{"formula": "KSi2P3", "sg": "C2/c", "xc": "B3LYP", "calculated band gap [eV]": 2.25}
{"formula": "orthorhombic CrAg2O4", "case": "on the r2SCAN structure", "xc": "PBEsol with ACBN0's U's", "calculated band gap [eV]": 1.62, "experiment": "band gap 1.76 eV (orthorhombic, powder, UV-vis diffuse reflectance)"}
{"formula": "antifluorite Na2O", "xc": "HSE06", "calculated band gap [eV]": 3.42}
{"formula": "delta-Y2S3", "case": "on the r2SCAN structure", "xc": "G₀W₀@r2SCAN, plus r2SCAN's shift by spin-orbit coupling", "calculated band gap [eV]": 2.90, "experiment": "band gap 2.58 eV (monoclinic)"}
{"formula": "blue vitriol (CuSO4·5H2O)", "xc": "vdW-DF3-opt2", "calculated band gap [eV]": 0.90}
{"formula": "chalcopyrite GaLiTe2", "case": "on the r2SCAN+rVV10 structure", "xc": "G₀W₀@r2SCAN", "calculated band gap [eV]": 2.95, "experiment": "band gap 2.31 eV (chalcopyrite)"}
{"formula": "natalyite (VNaSi2O6)", "xc": "optB86b-vdW", "calculated band gap [eV]": 0.00}
{"formula": "MoF5", "sg": "C2/m", "xc": "r2SCAN0", "calculated band gap [eV]": 3.69}
{"formula": "Ru3Ba4O10", "sg": "Cmce", "xc": "rev-vdW-DF2", "calculated band gap [eV]": 0.07}
{"formula": "CuCdSe2O6", "sg": "P2_1/c", "xc": "B3LYP", "calculated band gap [eV]": 3.88}
{"formula": "ZnB12O24H10", "sg": "P2_1/c", "case": "on the r2SCAN+rVV10 structure", "xc": "G₀W₀@r2SCAN, plus r2SCAN's shift by spin-orbit coupling", "calculated band gap [eV]": 9.51}
{"formula": "ordered Ba0.9Sr0.1TiO3", "sg": "P4", "xc": "PBE0", "calculated band gap [eV]": 4.12}
{"formula": "iodargyrite (AgI)", "xc": "HSE06", "calculated band gap [eV]": 2.52, "experiment": "band gap 2.8 eV (wurtzite, 300 K)"}
{"formula": "bismuthinite (Bi2S3)", "sg": "Pnma", "case": "on the r2SCAN+rVV10 structure", "xc": "PBE0", "calculated band gap [eV]": 2.59, "experiment": "band gap 1.3 eV (direct)"}
{"formula": "ZnIn2Te4", "sg": "I-4", "xc": "HSE06", "calculated band gap [eV]": 1.71, "experiment": "band gap 1.4 eV (indirect, photoconductivity)"}
{"formula": "Dy2O3", "sg": "Ia-3", "xc": "HSE06", "remark": "4f levels left out", "calculated band gap [eV]": 5.49, "experiment": "band gap 4.9 eV (optical edge)"}
{"formula": "Ba5Ta4O15", "sg": "P-3m1", "xc": "optB86b-vdW", "calculated band gap [eV]": 3.08, "experiment": "band gap 3.98 eV (powder, UV-vis diffuse reflectance)"}
{"formula": "chalcopyrite ZnSnP2", "sg": "I-42d", "case": "on the r2SCAN structure", "xc": "HSE06, changed by as much as spin-orbit coupling changes the semilocal one", "calculated band gap [eV]": 1.66, "experiment": "band gap 1.45 eV (chalcopyrite)"}
{"formula": "orthorhombic GeS", "xc": "HSEsol", "calculated band gap [eV]": 1.59, "experiment": "band gap 1.6 eV"}
{"formula": "kesterite ZnCu2GeS4", "sg": "I-4", "case": "on the r2SCAN structure", "xc": "DD-r2SCANH with spin-orbit coupling", "calculated band gap [eV]": 1.86, "experiment": "band gap 2.25 eV (single crystal, spectroscopic ellipsometry at room temperature)"}
{"formula": "alpha-CdSO4", "sg": "Pmn2_1", "xc": "PBE", "calculated band gap [eV]": 3.07}
{"formula": "Tl3PS4", "sg": "Pnma", "case": "on the r2SCAN+rVV10 structure", "xc": "r2SCAN0", "calculated band gap [eV]": 3.50, "experiment": "band gap 2.0 eV (from S K emission and absorption edges, error 0.2 eV, X-ray emission and absorption)"}
{"formula": "chalcopyrite ZnSiP2", "sg": "I-42d", "xc": "PBE0", "calculated band gap [eV]": 2.67, "experiment": "band gap 2.07 eV (chalcopyrite, pseudodirect)"}
{"formula": "Ti4O7", "sg": "P-1", "case": "on the r2SCAN+U structure", "xc": "PBE0", "calculated band gap [eV]": 1.97, "experiment": "Ti4O7 (phase not stated): optical gap 0.25 eV (low-temperature phase, approximate, optical absorption onset)"}
{"formula": "BaZnOS", "sg": "Cmcm", "xc": "r2SCANh", "calculated band gap [eV]": 3.35, "experiment": "band gap 3.9 eV (powder, diffuse reflectance)"}
{"formula": "SeCl4", "sg": "C2/c", "xc": "HSE06+D3", "calculated band gap [eV]": 3.87}
{"formula": "HoFeO3", "sg": "Pnma", "xc": "r2SCANh", "remark": "4f levels left out", "calculated band gap [eV]": 3.06, "experiment": "band gap 2.07 eV (orthorhombic GdFeO3-type perovskite, powder, 300 K, UV-Vis-NIR absorption)"}
{"formula": "TaTlS3", "sg": "Pnma", "xc": "PBE+D3", "calculated band gap [eV]": 0.29, "experiment": "optical gap 0.78 eV (at an unstated temperature)"}
{"formula": "K2B4O7", "sg": "P-1", "xc": "r2SCAN0", "calculated band gap [eV]": 7.70}
{"formula": "BiTeI", "sg": "P3m1", "case": "on the r2SCAN+rVV10 structure", "xc": "HSE06", "calculated band gap [eV]": 1.69, "experiment": "band gap 0.38 eV"}
{"formula": "LiBa4Ta3O12", "sg": "P63mc", "xc": "BLYP", "calculated band gap [eV]": 3.21}
{"formula": "YAG (Al5Y3O12)", "xc": "HSE06+D3", "calculated band gap [eV]": 6.31, "experiment": "optical gap 6.4 eV (garnet, single crystal)"}